Formula  Symmetry  Case  measured  Theory  Remark  Result
wurtzite indium phosphide  -  -  InP (F-43m): volume = 25.41 Å³/atom (diffraction)  GFN1-xTB (tight binding)  -  volume 26.7 Å³ per atom
NiTeS  P3m1, #156  sheet, 4-layer  -  r2SCAN+D3(BJ)  doubtful  work function 4.50 eV
Ge$_2$SnSiO$_8$  P$\bar{1}$, #2  -  -  GGA-PBEsol  -  electron effective mass 0.25 electron masses
Ba$_2$Pt$_6$GeAs  R$\bar{3}$m, #166  substitutional lead on the arsenic site (Pb$_{\mathrm{As}}$), site fraction 1/4  -  r²SCAN  -  density of states within about 0.4 eV of the Fermi level 0.365 states/eV per atom
Nb$_4$W$_2$C$_5$  C2, #5  substitutional nitrogen on the carbon site (N$_{\mathrm{C}}$) (site 4 of 5), site fraction 1/15  -  GGA-PBEsol  -  substitution energy -0.51 eV
LiNbOsSn  F$\bar{4}$3m, #216  (110)-oriented surface, 11.1 Å thick film  -  r2SCAN+D3(BJ)-ATM+SOC  -  calculated band gap 0.00 eV
iron(II) tantalate  C2/m, #12  -  -  GGA-PBEsol  -  magnetic moment 0.44 μB per atom
Ga$_2$AlAsSb$_2$  P2, #3  substitutional phosphorus on the antimony site (P$_{\mathrm{Sb}}$) (site 3 of 3), site fraction 1/8  -  GGA-PBEsol  -  substitution energy -0.50 eV
molybdenum dioxide  -  (111) film, roughly 8 Å in thickness, outermost O sites occupied by S  -  HSE  doubtful: the run may have ended in a false, metastable or unconverged electronic or spin state  ionization energy 6.50 eV
La$_2$Zr$_2$O$_5$Te$_2$  I4/mmm, #139  (101)-oriented surface, 4.1 Å thick film  -  HSE  -  ionization energy 4.45 eV
IrCoNi$_2$Al$_4$  R$\bar{3}$m, #166  substitutional ruthenium on the iridium site (Ru$_{\mathrm{Ir}}$), site fraction 1/4  -  HSEsol  -  density of states within about 0.4 eV of the Fermi level 0.169 states/eV per atom; spin polarisation near the Fermi level 30.27 %; net spin moment of the cell 8.9 μB; largest spin moment on one atom 1.520 μB
In7AlN8  P3m1  neutral O interstitial, 48-atom cell  -  r²SCAN  -  largest shift of a host atom 0.682 Å
GaAl$_5$PAs$_5$  R3, #146  neutral aluminum-on-arsenic antisite defect (Al$_{\mathrm{As}}$) (site 2 of 3), pure-element reservoirs, 24-atom supercell  -  GGA-PBEsol  -  formation energy 3.32 eV
Zr$_4$NbC$_5$  I4/mmm, #139  substitutional tungsten on the zirconium site (W$_{\mathrm{Zr}}$) (site 2 of 2), 5% W substitution  -  r²SCAN  -  density of states within about 0.4 eV of the Fermi level 0.228 states/eV per atom
W$_2$S$_2$SeTe  Cm, #8  sheet, 1-layer  -  r2SCAN+D3(BJ)  -  hole mass (harmonic mean over directions) 0.443 m_e
CaMgY$_2$O$_8$  Cm, #8  -  -  LAK  doubtful: the average over energy may be far from the value at the Fermi level itself, and can even change the other way  density of states within about 0.4 eV of the Fermi level 0.802 states/eV per atom
CsGaP  Immm, #71  -  -  r²SCAN  -  calculated band gap 0.00 eV
LaIr$_3$Rh$_2$  Cmmm, #65  -  -  GGA-PBEsol  -  lattice constant a 5.274 Å; lattice constant b 9.125 Å; lattice constant c 4.294 Å; density 14.81 g/cm³; mean distance to the nearest neighbour 2.699 Å; mean distance from Ir to its 8 nearest neighbours 2.634 Å
CaLaNiCu  Amm2, #38  (010)-oriented surface, 7.9 Å thick film  -  HSE  -  density of states within about 0.2 eV of the Fermi level 0.720 states/eV per atom
CaCu$_2$Si  R$\bar{3}$m, #166  (11$\bar{2}$0)-oriented surface, 4.1 Å thick film  -  MS0  -  ionization energy 3.71 eV
CaLa2Ir  R3m  Y substituting for La (site 1 of 2), 1 in 14  -  GGA-PBEsol  -  lattice constant a 4.148 Å; lattice constant c 28.42 Å; mean distance from the doped site to its 3 nearest neighbours 2.775 Å; change in volume per atom -0.834 %
AgCu2Sn4  R-3m  (10-11) surface, 11.2 Å film  -  HSE  doubtful  density of states within about 0.2 eV of the Fermi level 0.339 states/eV per atom
Zr$_8$Al$_4$CN$_3$  P$\bar{3}$m1, #164  substitutional phosphorus on the nitrogen site (P$_{\mathrm{N}}$) (site 2 of 2), site fraction 1/9  -  DFT-LDA  -  density of states within about 0.4 eV of the Fermi level 0.379 states/eV per atom
Sr2YS3  P-3m1  (11-20) surface, 8.1 Å film  -  HSE  -  work function 1.99 eV